Within GGA-PBEsol, As substituting for Si (next to 3 Ge, 5 Mo and 2 Si) in Mo3GeSi5 (Fmm2, No. 42) (1 of 15 replaced) is found to have a density of states within about 0.4 eV of the Fermi energy of 0.181 states/eV per atom.
Within GGA-PBE, Zn substituting for Al (next to 11 Al, 2 Cu and 2 Ir) in IrCu3Al8 (C222, No. 21) (3.12% Zn substitution) is found to have a density of states within about 0.4 eV of the Fermi energy of 0.386 states/eV per atom.
Within r²SCAN, Zr substituting for W (next to 6 Ge and 4 Si) in WSiGe (Pmmn, No. 59) (1 of 8 replaced) is found to have a density of states within about 0.4 eV of the Fermi energy of 0.214 states/eV per atom.
Within r²SCAN, SnPtSe4 (P-3m1, No. 164) is found to have a density of states within about 0.4 eV of the Fermi energy of 0.094 states/eV per atom.
Au substituting for Cu in S-phase MgCuAl2 (25% Au substitution) was studied in r²SCAN, where its density of states within about 0.4 eV of the Fermi energy equals 0.258 states/eV per atom.
TiZrCN (P4mm) was studied in r²SCAN, where its density of states within about 0.4 eV of the Fermi energy equals 0.254 states/eV per atom.
Ti2WNbSi4 (Pmm2, No. 25) was studied in GGA-PBEsol, where its density of states within about 0.4 eV of the Fermi energy equals 0.518 states/eV per atom.
PdSe (P4_2/m, No. 84) was studied in r²SCAN, where its density of states within about 0.4 eV of the Fermi energy equals 0.144 states/eV per atom.
Mn substituting for Cu in TaNbCo3Cu3 (P-6m2, No. 187) (16.7% Mn substitution) was studied in GGA-PBEsol, where its density of states within about 0.4 eV of the Fermi energy equals 0.692 states/eV per atom.
Within r²SCAN+D3(BJ), a neutral vacant Zr site in Hf2ZrTiN4 (C2/m, No. 12) (32-atom supercell) is found to have a density of states within about 0.4 eV of the Fermi energy of 0.275 states/eV per atom.
Within GGA-PBEsol, C14 TaCr2 is found to have a density of states within about 0.4 eV of the Fermi energy of 0.948 states/eV per atom.
V substituting for Ti in HfZrTi2Si8 (Cm) (1 in 4) was studied in r²SCAN+SOC, where its density of states within about 0.4 eV of the Fermi energy equals 0.319 states/eV per atom.
Within r²SCAN, FeS (P4/nmm, No. 129) is found to have a density of states within about 0.4 eV of the Fermi energy of 0.550 states/eV per atom.
Within optB86b-vdW, a neutral Sn interstitial in NbSn2S4Se2 (P3m1, No. 156) (36-atom supercell) is found to have a density of states within about 0.4 eV of the Fermi energy of 0.367 states/eV per atom.
A neutral Ti-on-Cr antisite in TiCrC2 (R-3m) (28-atom cell) was studied in LDA, where its density of states within about 0.4 eV of the Fermi energy equals 0.530 states/eV per atom.
Within LDA, Fe substituting for Cu in a sheet of CuC2N2S2 (1 of 5 replaced) (remark: not the ground state) is found to have a density of states within about 0.4 eV of the Fermi energy of 0.334 states/eV per atom, a near-EF spin polarization of -19.85 %, a total spin moment per cell of 1.693 μB and a largest local spin magnetic moment μ_spin of 0.732 μB.
TiCuAl4 (I4/mmm) was studied in LDA (remark: doubtful), where its density of states within about 0.4 eV of the Fermi energy equals 0.744 states/eV per atom.
Within vdW-DF-C09, Sr substituting for Ba in Ba2ZrTaO6 (Cmmm, No. 65) (1 of 6 replaced) is found to have a density of states within about 0.4 eV of the Fermi energy of 0.188 states/eV per atom.
Within GGA-PBE, Mn substituting for Fe in PdFe (R-3m, No. 166) (12.5% Mn substitution) is found to have a density of states within about 0.4 eV of the Fermi energy of 0.996 states/eV per atom, a near-EF spin polarization of -63.96 %, a total spin moment per cell of 26.59 μB and a largest local spin magnetic moment μ_spin of 3.625 μB.
Within LDA, Ni5Al3 (Cmmm, No. 65) (-2% biaxial strain in the (001) plane, {110} in the parent tetragonal cell) is found to have a density of states within about 0.4 eV of the Fermi energy of 0.430 states/eV per atom.
Within AM05, NiPt3Si4 (Pm, No. 6) is found to have a density of states within about 0.4 eV of the Fermi energy of 0.278 states/eV per atom.
Within LDA, a neutral Pt vacancy in Pt (R-3m, No. 166) (biaxial ε∥ = +2.4% on (111), 27 atoms/cell) is found to have a density of states within about 0.4 eV of the Fermi energy of 1.429 states/eV per atom.
alpha-Ta was studied in LDA, where its density of states within about 0.4 eV of the Fermi energy equals 1.251 states/eV per atom.
A neutral Te vacancy (site 3 of 8) in MoW3Te8 (Pm) (24-atom cell) was studied in optB88-vdW, where its density of states within about 0.4 eV of the Fermi energy equals 0.390 states/eV per atom.
Within GGA-PBEsol, γ-Ta5Si3 is found to have a density of states within about 0.4 eV of the Fermi energy of 0.620 states/eV per atom.
Within LAK, SrNbRu2Si2 (P4mm) is found to have a density of states within about 0.4 eV of the Fermi energy of 0.646 states/eV per atom.
Within GGA-PBE, Fe substituting for Si in TaSiC2 (P6_3mc, No. 186) (1 of 8 replaced) is found to have a density of states within about 0.4 eV of the Fermi energy of 0.357 states/eV per atom, a near-EF spin polarization of -3.55 %, a total spin moment per cell of 2.887 μB and a largest local spin magnetic moment μ_spin of 2.415 μB.
A neutral vacant Si site (site 2 of 3) in TaSi3C4 (P3m1, No. 156) (32-atom supercell) was studied in GGA-PBE, where its density of states within about 0.4 eV of the Fermi energy equals 0.284 states/eV per atom.
Within PBE+rVV10L, vanadium substituting for Ta (next to 4 Fe and 4 Ta) in Ta3Fe (Fm-3m, No. 225) (1 of 24 replaced) is found to have a density of states within about 0.4 eV of the Fermi energy of 0.811 states/eV per atom.
NiCuAl3 (P3m1, No. 156) was studied in revPBE, where its density of states within about 0.4 eV of the Fermi energy equals 0.206 states/eV per atom.
In experiments on LiMnAs (tetragonal, antiferromagnetic, P4/nmm), the ordered moment is 3.72 μB (for Mn, 1.6 K, neutron powder diffraction). Within RPBE, LiMnAs (P4/nmm, No. 129) is found to have a density of states within about 0.4 eV of the Fermi energy of 0.465 states/eV per atom, a near-EF spin polarization of -0.28 % and a largest local spin magnetic moment μ_spin of 1.848 μB.
Within GGA-PBEsol, Bi substituting for Te in a sheet of ZrSeTe (-2% in-plane biaxial strain, 25% Bi doping) is found to have a density of states within about 0.4 eV of the Fermi energy of 0.375 states/eV per atom.